Simulation summary

formula; space group; case; lab value; method; remark; volume per atom [A^3/atom]
CsYNi₄As₄ (cesium yttrium nickel arsenide); C2/m; -; -; GGA-PBE; -; 21
WTe₂ (tungsten telluride); Pmn2₁; -1% [010] uniaxial strain; -; PBE+D3(BJ); -; 25
PbSb2O6-type CaSb₂O₆; -; -; volume = 13.27 Å³/atom (294 K, diffraction); PET-OMat-S (machine-learned potential); -; 14
brookite TiO2; Pbca; +1.6% biaxial strain in the (010) plane; unstrained TiO2 (Pbca): volume = 10.72 Å³/atom (diffraction); rigid-ion Morse (force field); -; 11
BiSbSe₃; Cc; +2% (100) biaxial strain; -; PET-OMAD-S (machine-learned potential); doubtful: it relaxed to a cell whose proportions differ from the given one's by over 8%; 27
InAlO3; R3c; +3% biaxial strain in the (11-20) plane; -; PET-MAD-S 1.6+D3(BJ) (machine-learned potential); -; 11
Nb2CGe MAX phase; P63/mmc; -; -; MACE-MPA-0 (machine-learned potential); -; 14
TiMn₂ Laves phase; -; -0.75% (0001) biaxial strain; unstrained TiMn2 (P63/mmc): volume = 13.38 Å³/atom (diffraction); PET-OMat-S (machine-learned potential); -; 12
hcp Zn; -; at a pressure of 2 GPa; Zn (P63/mmc) at ambient pressure: volume = 15.21 Å³/atom (diffraction); GGA-PBEsol; -; 14
ZnN₂O₆; Pa-3; +3% [111] uniaxial strain; -; GGA-PBEsol; -; 12
Ta-Mo compound TaMo₇; C2/m; -; -; r²SCAN; -; 16
fcc La; Fm-3m; -; volume = 37.03 Å³/atom (diffraction); GGA-PBE; -; 37
Ba₂SnZrO₆ (barium tin zirconium oxide); P4/mmm; -; -; MACE-MPA-0 (machine-learned potential); -; 15
Bi₃SbTe₆; Pm; +3% (001) biaxial strain; -; GFN1-xTB (tight binding); -; 31
SnSb₂Te₄; I-4m2; -; SnSb2Te4 (R-3m): volume = 31.94 Å³/atom (diffraction); GGA-PBE; -; 35
Ag2Cu3NiSn2; Pm; -1.5% uniaxial strain along [010]; -; GGA-PBE; -; 16
Ge₃Si; C2/m; -; -; DFT-LDA; -; 21
Cd₄ZnSe₅ (cadmium zinc selenide); I-4m2; -0.8% [001] uniaxial strain; -; PET-OMat-S (machine-learned potential); -; 29
LiPF₆; R-3; +2% (0001) biaxial strain; -; PET-OMAD-S (machine-learned potential); -; 12
V₂GeO₅; Cmc2₁; -; -; PBE+U; -; 11
Ag-Cu-In compound AgCu₃In₂; Amm2; +1.2% (001) biaxial strain; -; GGA-PBEsol; -; 16
Ti₂PtSe₂Te₄; P3m1; -3% [11-20] uniaxial strain; -; rev-vdW-DF2; -; 25
LaBiAl2O6; I-42m; -; -; GGA-PBEsol; -; 11
WMoN₂ (tungsten molybdenum nitride); P3m1; P3m1 chemical order, 6% hetero-pairs; -; PET-OMAD-S (machine-learned potential); -; 10
hexagonal Na3Sb; P63/mmc; +0.75% biaxial strain in the (0001) plane; unstrained Na3Sb (P63/mmc): volume = 29.48 Å³/atom (diffraction); r²SCAN; -; 30
Sn₂GeSiO₈; P2/m; -; -; rigid-ion Morse (force field); -; 10
Lu₂AuAlSe₅ (lutetium gold aluminum selenide); P3m1; at a pressure of 0.5 GPa; -; rev-vdW-DF2; -; 23
LiBiS2; P4/mmm; -; -; GGA-PBE; -; 22
ScInO3; R3c; -; -; PET-OMAD-S (machine-learned potential); -; 12
Na2IrO3; C2/m; -3% biaxial strain in the (001) plane; -; GGA-PBE; -; 11
willemite-II Si3N4; I-43d; -; Si3N4 (P63/m): volume = 10.42 Å³/atom (diffraction); PET-OMat-S+D3(BJ) (machine-learned potential); -; 10
TiHfCN; P4/mmm; -; -; SevenNet-l3i5 (machine-learned potential); -; 11